DFT-r2SCAN gives Cs5Rb3Te4 (Pm) an electron effective mass of 0.29 m_e.
DFT-r2SCAN predicts that IrSnS (P2_1/c, no. 14) has an average distance from the S site to its 4 nearest neighbors of 2.438 Å.
vdW-DF-C09 gives LaRu2GeP (I4mm, no. 107) (under biaxial strain of +2% in the (001) plane, other dimensions fixed) a DOS within ~0.2 eV of EF of 0.435 states/eV per atom, a total energy per atom referenced to zero strain of 15.98 meV atom⁻¹ and an average in-plane stress (tensile positive) of 6.973 GPa.
In the lab, YCuS2 (Pnma) shows a volume of 21.06 Å³/atom (diffraction). MS-PBEl gives YCuS2 (Cm, no. 8) a volume per atom of 20.5 Å^3/atom.
DFT-PBEsol gives NaBa2TlI6 (R3, no. 146) an elastic stiffness coefficient c33 of 14.22 GPa, an elastic stiffness coefficient c44 of 4.18 GPa, a VRH Poisson's ratio of 0.399, a longitudinal wave speed cL in a polycrystal of 1.980 km/s, a speed of sound (shear waves, polycrystal) of 0.813 km/s and a Debye temperature from elastic constants of 76.04 K.
DFT (LDA) predicts that V4AuSiC2 (P-6m2, no. 187) has a volume per atom of 11.4 Å^3/atom.
OFR2 predicts that Sn4S5Se3 (Pm, no. 6) has a hole effective mass mh* harmonically averaged over directions of 0.664 m_e.
DFT-r2SCAN gives In2GaN3 (P3m1) (remark: doubtful: two programs disagree under PBEsol) an enthalpy of formation of -0.20 eV/atom.
PET-MAD-S 1.6 (machine-learned potential) predicts that Ba3SnO4 (I4/mmm, no. 139) (remark: without LO-TO splitting) has a maximum zone-center phonon frequency (no LO-TO splitting) of 519 cm⁻¹.
DFT-r2SCAN gives InAu2AsSe4 (P1, no. 1) a total (electronic + ionic) dielectric constant of 11.4.
rMS-RPBEl predicts that Cs2La2SSe3 (P3m1) has a calculated bandgap energy of 2.66 eV.
DFT-HSE06 gives MgHgZn2O4 (Pmm2) a calculated Eg^dir of 1.510 eV.
rev-vdW-DF2 gives TaNb3Se8 (R-3m, no. 166) a DOS within ~0.4 eV of EF of 0.542 states/eV per atom.
WC gives Ca2SiGeO6 (Fm-3m, no. 225) (remark: doubtful: it includes the strain energy of another functional's geometry) a mixing enthalpy with respect to Pm-3m CaSiO3 and Pm-3m CaGeO3 of 1.822 meV atom⁻¹.
DFT-HSE06 predicts that Mg2NiAu3 (R-3m, no. 166) has a volume per atom of 17.6 Å^3/atom.
DFT-r2SCAN predicts that Rb2In2As2O (C2/m, no. 12) has a volume per atom of 27.8 Å^3/atom.
DFT (LDA) predicts that antifluorite dicalcium stannide has an enthalpy of formation of -0.68 eV/atom.
DFT-PBEsol gives MgHg6Se5Te2 (R3m, no. 160) (-0.8% (0001) biaxial strain) a total energy per atom referenced to zero strain of 0.967 meV atom⁻¹ and an average in-plane stress (tensile positive) of -0.644 GPa.
DFT-r2SCAN predicts that AgAlSiO4 (I-4) (remark: without LO-TO splitting) has a maximum zone-center phonon frequency (no LO-TO splitting) of 975 cm⁻¹.
DFT-PBEsol gives Hg2Zn3S5 (R3m, no. 160) (ε_[11-20] = +2%, uniaxial) (remark: without LO-TO splitting) a maximum zone-center phonon frequency (no LO-TO splitting) of 332 cm⁻¹.
DFT (LDA) gives Hg2SnSiSb4 (I-4, no. 82) an elastic stiffness coefficient c44 of 30.30 GPa, a VRH Poisson's ratio of 0.304, a longitudinal wave speed cL in a polycrystal of 3.443 km/s, a speed of sound (shear waves, polycrystal) of 1.826 km/s and a Debye temperature from elastic constants of 193.0 K.
DFT-r2SCAN predicts that Hf4PtPd (P4/mmm) (-1.2% uniaxial strain along [001]) has a lowest q = 0 optical phonon frequency ν_opt (minus sign if imaginary) of 58.75 cm⁻¹.
DFT-r2SCAN predicts that CsKAg2Te2 (P-3m1, no. 164) has a bulk elastic modulus of 26 GPa.
BEEF-vdW gives CoB (cobalt monoboride) (Pnma, no. 62) (applied [001]–[010] shear of +4.5%) a lowest q = 0 optical phonon frequency ν_opt (minus sign if imaginary) of 191.5 cm⁻¹.